DFT results

PtSe2, isolated sheet by PET-OMAD-S+D3(BJ) (machine-learned potential) (remark: without LO-TO splitting) => highest optical phonon frequency at Γ 240 cm-1
C15 YIr2 (Fd-3m) by PET-MAD-S 1.6 (machine-learned potential) => volume 18 Å³/atom [observed: volume = 17.75 Å³/atom (diffraction)]
HgGa2S4 (I-4), lattice parameters set to HgGa2Se4 values by PBE => modulus of rigidity (Hill average) 18.89 GPa, Hill-averaged Young's modulus 44.25 GPa, elastic constant C11 38.38 GPa, elastic constant C12 11.75 GPa, elastic constant C13 14.77 GPa
InAlGa2N3P (Pm), (001) in-plane biaxial strain of -2% by r²SCAN => unit-cell parameter a 5.515 Å, lattice parameter b 3.361 Å, lattice constant c 5.979 Å, crystal density 5.309 g/cm^3, ⟨dNN⟩ 2.000 Å, shortest In–neighbor distance in the first coordination shell 2.104 Å
Cr2MoN3 (P-62m), P-62m order with 50% unlike pairs by PBE => volume 9 Å³/atom
TiMoNi2Si2 (Pmc2_1) by PBE => volume 13 Å³/atom
L10 PdFe, NSP calculation by PBEsol => DOS within ~0.4 eV of EF 2.185 states/eV per atom, ΔE relative to the FM-initialized calculation 718.1 meV per Fe atom
TiNbN2 (P4/mmm), ε = +1.6% along [001], all other strain components zero by PBEsol => calculated energy gap 0.0 eV
NiSi2 (I4/mcm), (001) in-plane biaxial strain of +2.4% by LDA => DOS within ~0.2 eV of EF 0.349 states/eV per atom, E_strain 16.40 meV/atom, mean in-plane stress σ∥ (positive = tensile) 8.668 GPa
AuAlS2 (P6_3/mmc) by WC => calculated energy gap 1.5 eV
MnVSi2 (P21) by MACE-MPA-0 (machine-learned potential) => volume 13 Å³/atom
CdZn3S4 (P3m1) by HSE06@PBE => calculated energy gap 2.7 eV [observed: Cd0.25Zn0.75S (alloy, P63mc): band gap = 3.2 eV (film, optical absorption)]
InGaAsSb (Pmm2), (010) in-plane biaxial strain of -0.75% by PET-OMat-S (machine-learned potential) => E_strain 1.038 meV/atom, mean in-plane stress σ∥ (positive = tensile) -0.741 GPa
Pb2ZrTiO6 (Amm2) by PBE => volume 14 Å³/atom
In2Ga3AlSb6 (P3m1) by PET-MAD-S 1.6 (machine-learned potential) (remark: without LO-TO splitting) => highest optical phonon frequency at Γ 316 cm-1
CeCu2Ge2 (I4/mmm) by r²SCAN (remark: doubtful) => DOS within ~0.2 eV of EF 0.977 states/eV per atom, spin polarisation in the vicinity of the Fermi level 74.30 %
FeMnAsCl (Pmm2) by rev-vdW-DF2 => DOS within ~0.2 eV of EF 0.585 states/eV per atom, average band velocity magnitude at EF 2.728 10⁵ m/s, spin polarisation in the vicinity of the Fermi level 49.79 %, maximum atom-resolved spin moment 2.459 μ_B
ZnN2H4S (P2_1) by PBEsol => Debye temperature ΘD from the average sound velocity 386.3 K
CdI2-type MgI2, (0001) in-plane biaxial strain of -1.6% by r²SCAN+D3(BJ) => calculated Eg^dir 4.665 eV
Hf2GeSiO8 (I-4) by MACE-MPA-0 (machine-learned potential) => modulus of rigidity (Hill average) 96.49 GPa, Hill-averaged Young's modulus 253.0 GPa, elastic constant C11 411.2 GPa, elastic constant C12 168.2 GPa, elastic constant C13 140.2 GPa, elastic constant C33 312.1 GPa
SnGe2Se2Te (P-3m1) by SevenNet-l3i5 (machine-learned potential) => elastic constant C44 45.60 GPa, Poisson's ratio (Hill) 0.258, aggregate compressional wave velocity VP 3.924 km s⁻¹, polycrystalline transverse sound velocity 2.243 km s⁻¹, Debye temperature ΘD from the average sound velocity 250.5 K
TaTe4 (P4/mcc) by PBEsol => K0 39 GPa
Hf4Sn2SiGeO16 (Pmmm), -1% uniaxial strain along [010] by PBE => unit-cell parameter a 6.291 Å, lattice parameter b 6.639 Å, lattice constant c 6.734 Å, crystal density 7.724 g/cm^3, ⟨dNN⟩ 1.956 Å, shortest Si–neighbor distance in the first coordination shell 1.855 Å
CrFeN2 (P-4m2) by PET-OMat-S (machine-learned potential) => elastic constant C44 54.87 GPa, Poisson's ratio (Hill) 0.396, aggregate compressional wave velocity VP 6.726 km s⁻¹, polycrystalline transverse sound velocity 2.791 km s⁻¹, Debye temperature ΘD from the average sound velocity 437.6 K
Ti2CoCu (Pm) by TPSS (remark: doubtful: it includes the strain energy of another functional's geometry) => formation enthalpy -0.2 eV per atom
Co6MnO8 (R-3m) by MACE-MPA-0 (machine-learned potential) (remark: doubtful) => lowest zone-center optical phonon frequency (negative if imaginary) 86.31 cm-1
Sn2SiC (R3m), at 4 GPa by r²SCAN+rVV10 => volume 19 Å³/atom
Fe3TlTe3 (P6_3/m), uniaxial strain ε = +0.8% along [0001] by PBE => mean transverse normal strain -0.205 %
Ba3HfTi2O9 (P4/mmm), sheared by +2.25% between the [100] and [001] axes by PBE+U => E_strain 2.396 meV/atom, shear stress τ 2.473 GPa
Cr5B3 (I4/mcm), uniaxial strain ε = -3.6% along [001] by PBE => mean transverse normal strain 0.912 %
ZnIn2Se4 (Ama2) by PBEsol => volume 27 Å³/atom [observed: ZnIn2Se4 (I-4): volume = 26.60 Å³/atom (diffraction)]
Nb3V2N5 (R-3m), at 4 GPa by PBEsol => volume 10 Å³/atom